With DFT-PBE, we obtain for CrB-type niobium monoboride in Cmcm, #63 (-0.5% uniaxial strain along [010]) a computed bandgap energy of 0.00 eV. When unstrained NbB (Cmcm) is measured, the band gap is 0 eV (a metal, no gap).
Calculations on ordered Sc₀.₅In₀.₅N in P4/mmm, #123 (at 12 GPa) with DFT (LDA) yield a hole effective mass mh* harmonically averaged over directions of 0.484 m_0.
Calculations on Hg2Ge in Fm-3m with DFT-PBE yield a mean density of states in a window of roughly ±0.2 eV centred on EF of 0.401 states/eV per atom, a mean magnitude of the group velocity on the Fermi surface of 8.840 10⁵ m/s, a GH of 3.84 GPa, a Young's modulus (Voigt–Reuss–Hill average) of 11.17 GPa, an elastic constant C11 of 50.31 GPa and an elastic constant C12 of 36.53 GPa.
With DFT-PBEsol, we obtain for wurtzite CdS in P63mc (remark: without LO-TO splitting) a highest optical phonon frequency at Γ of 296 1/cm. Experimentally, CdS (F-43m) has a highest zone-centre phonon of 246 cm⁻¹ (film, 4.1 nm, 100 K, in situ resonant Raman).
With DFT (LDA), we obtain for MoNbSi₄ in Cmmm, #65 a V/N of 13.8 Å³/atom.
With PBE+D3(BJ), we obtain for AlB₂N₃ in I4̄m2, #119 (+1.6% biaxial strain in the (001) plane, other dimensions held) an effective mass of electrons of 0.39 m_0.
With MACE-MPA-0 (machine-learned potential), we obtain for NaNCO in R3m, #160 (-0.75% biaxial strain in the (0001) plane) a total energy per atom referenced to zero strain of 0.216 meV/atom and a half-trace of the in-plane stress tensor (compression negative) of -0.309 GPa.
Calculations on GeC (germanium carbide) in R3̄m, #166 (-1.2% uniaxial strain along [0001]) with PET-OMAD-S (machine-learned potential) yield a V/N of 12.1 Å³/atom.
Calculations on zinc-blende gallium monophosphide (at 1.5 GPa) with DFT-PBEsol yield a V/N of 19.7 Å³/atom. Experiment gives GaP (F-43m) at ambient pressure a volume of 20.24 Å³/atom (diffraction).
With GLLB-SC, we obtain for Al₂ScN₃ in P3m1, #156 (+2% uniaxial strain along [0001]) a hole effective mass mh* harmonically averaged over directions of 1.024 m_0.
Calculations on AlB2-type titanium diboride (+2.4% uniaxial strain along [1-100], other dimensions held) with revPBE yield a mean density of states in a window of roughly ±0.2 eV centred on EF of 0.125 states/eV per atom.
With PET-MAD-S 1.6+D3(BJ) (machine-learned potential), we obtain for 2H-carborundum (at 1.5 GPa) a V/N of 10.2 Å³/atom. Experimentally, SiC (P63mc) at ambient pressure has a volume of 10.34 Å³/atom (diffraction).
Calculations on CsK2P in Fm-3m with AM05 yield a bulk modulus B of 17 GPa.
With DFT-r2SCAN, we obtain for Ta (elemental tantalum) in Im3̄m, #229 (+3% biaxial strain in the (001) plane) a ρλ figure of merit for basal-plane transport of 4.829 10⁻¹⁶ Ω m², a ρλ figure of merit for c-axis transport of 3.981 10⁻¹⁶ Ω m² and a half-trace of the in-plane stress tensor (compression negative) of 6.189 GPa.
With DFT-r2SCAN, we obtain for In in I4/mmm (+0.5% biaxial strain in the (110) plane) an electrical resistivity at 300 K of 10.3 μΩ·cm. When unstrained In (I4/mmm) is measured, the resistivity is 8 μΩ cm (polycrystal, 273 K, handbook value).
With PBEsol on HSE06 bands+SOC, we obtain for zinc-blende aluminium arsenide (+0.5% uniaxial strain along [001]) an electron mobility averaged over all directions at 300 K of 453.6 cm²/Vs, a μe along the stress axis at 300 K of 548.2 cm²/Vs, a mean electron mobility transverse to the applied stress at 300 K of 406.2 cm²/Vs, a Tr(μh)/3 at T = 300 K of 190.4 cm²/Vs, a 300 K mobility of holes in the loading direction of 182.0 cm²/Vs and an average hole mobility perpendicular to the stress at 300 K of 194.7 cm²/Vs. Experimentally, unstrained AlAs (F-43m) has a hole mobility of 200 cm²/(V s) (291 K). Experimentally, unstrained AlAs (cubic, F-43m) has an electron mobility of 180 cm²/(V s) (300 K).
Calculations on InCuAg in F4̄3m, #216 with PET-OMat-S (machine-learned potential) (remark: without LO-TO splitting) yield a highest optical phonon frequency at Γ of 166 1/cm.
Calculations on In2NAs in R3m with DFT-PBEsol (remark: doubtful) yield an electrical resistivity at 300 K of 69.4 μΩ·cm.
With GLLB-SC, we obtain for NaCl-type calcium monosulfide an effective mass of electrons of 0.43 m_0.
Calculations on CuIr in P6̄m2, #187 with PBEsol+SOC yield a computed bandgap energy of 0.00 eV.
With rigid-ion Morse (force field), we obtain for CaMgO₂ in R3̄m, #166 a V/N of 11.5 Å³/atom.
Calculations on InAl2PAs2 in I-4m2 with PET-OMat-S+D3(BJ) (machine-learned potential) yield a ΔHf of -0.36 eV/atom.
Calculations on infinite-layer CuCaO₂ (+2% biaxial strain in the (100) plane) with DFT-r2SCAN yield a mean density of states in a window of roughly ±0.2 eV centred on EF of 0.173 states/eV per atom, a mean magnitude of the group velocity on the Fermi surface of 6.804 10⁵ m/s, a Drude ħω_p (rms average over x, y and z) of 4.299 eV, an orientationally averaged ρλ figure of merit of 18.88 10⁻¹⁶ Ω m², a total energy per atom referenced to zero strain of 6.466 meV/atom and a half-trace of the in-plane stress tensor (compression negative) of 4.245 GPa.
Calculations on fluorite-type platinum dialuminide (+1.5% biaxial strain in the (110) plane) with DFT-r2SCAN yield an EPC constant λ of 0.443 and an electron mean free path at 300 K of 12.82 nm.